Calculated properties

AuYOS [No. 67]
functional: SevenNet-l3i5 (machine-learned potential)
volume: 17.9 A^3/atom

Nb [No. 229]
functional: BEEF-vdW
volume: 18.2 A^3/atom
expt.: volume = 18.07 Å³/atom (diffraction)

TaCsCl₃ [No. 194]
functional: MACE-MPA-0 (machine-learned potential)
volume: 27.8 A^3/atom

V₂ZrC [No. 63], +1.2% isotropic strain within the (010) plane
functional: DFT (PBEsol)
volume: 12.7 A^3/atom

L12 Ni₃Pt [No. 221], ferromagnetic (111) planes stacked antiferromagnetically
functional: OFR2
volume: 11.6 A^3/atom

InAlPSb [P21/m]
functional: PET-OMat-S (machine-learned potential)
volume: 23.5 A^3/atom

Na2SrSe2 [P-3m1]
functional: MACE-MPA-0+D3(BJ) (machine-learned potential)
volume: 27.0 A^3/atom

Al₂NiCu₄Ag [No. 6]
functional: PET-OMat-S (machine-learned potential)
volume: 13.0 A^3/atom